FeMnNi2 in No. 12, uniaxially strained by +1% along [100] / PBE (remark: not the ground state) / volume per atom: 11.3 Å³ per atom
CuPt-ordered Ga2PAs in R3m, +1.5% uniaxial strain along [11-20], other dimensions held / MACE-MPA-0+D3(BJ) (machine-learned potential) / E_strain: 2.109 meV/atom / tension-positive uniaxial stress: 2.069 GPa
tetradymite-type Sb2SeTe2, (0001)-plane biaxial strain: +0.75% / LDA / minimum optical phonon frequency ω_min at the Γ point (imaginary modes negative): 54.51 cm-1
VAl5 in R-3c, -1% biaxial strain in the (0001) plane / PBE / lattice parameter a: 4.895 angstrom / c lattice constant: 26.21 angstrom / density ρ: 3.404 g/cm³ / ⟨d_NN⟩: 2.707 angstrom / minimum distance from Al to its nearest neighbors: 2.707 angstrom / maximum distance from Al to its first-shell neighbors: 2.943 angstrom
InS in No. 12 / LDA / volume per atom: 22.2 Å³ per atom [experiment: InS (Pnnm): volume 23.29 Å³/atom (diffraction)]
Hf8N5 in No. 115 / PBEsol / heat of formation: -1.56 eV/atom
GeSc2SeTe3 in No. 44 / SevenNet-l3i5 (machine-learned potential) / volume per atom: 27.9 Å³ per atom
Ga3AlN4 in P3m1, -0.8% uniaxial strain along [0001] / PBEsol+D3 / directionally averaged hole effective mass (harmonic mean): 0.578 mₑ / E_strain: 0.759 meV/atom / tension-positive uniaxial stress: -2.734 GPa